Simulation summary

Within HSEsol, BiBr4HgSnTl (space group Cm, no. 8) (remark: doubtful) is found to have a hole mass (harmonic mean over directions) of 0.373 m_e.
CoAgNi4Ga2 (space group I4/mmm) was studied in WC, where its net magnetic moment equals 0.25 μB per atom.
PbS5Sr4 (space group I4/m, no. 87) was studied in r2SCAN, where its lattice constant a equals 9.542 Å, its lattice constant c equals 6.024 Å, its density equals 4.347 g/cm³ and its mean distance to the nearest neighbour equals 3.005 Å.
Within vdW-DF-C09, AlTi (space group Pmma, no. 51) is found to have a calculated band gap of 0.00 eV. In experiments on AlTi (phase not stated), the band gap is 0 eV (metallic, no gap).
Within SG4, ZrSi2-type HfSi2 is found to have a volume of 15.8 Å³ per atom. In the lab, it shows a volume of 16.23 Å³/atom (diffraction).
Within GAM, BMg2N3Zn (space group P63/mmc, no. 194) (remark: without LO-TO splitting) is found to have a highest zone-center phonon frequency of 1828 cm⁻¹.
In7Sn3 (space group C2/m, no. 12) was studied in HSEsol, where its density of states within about 0.2 eV of the Fermi level equals 0.407 states/eV per atom.
Sc4AsSb2Bi (space group P2/m) was studied in HSE06, where its bulk modulus equals 74 GPa.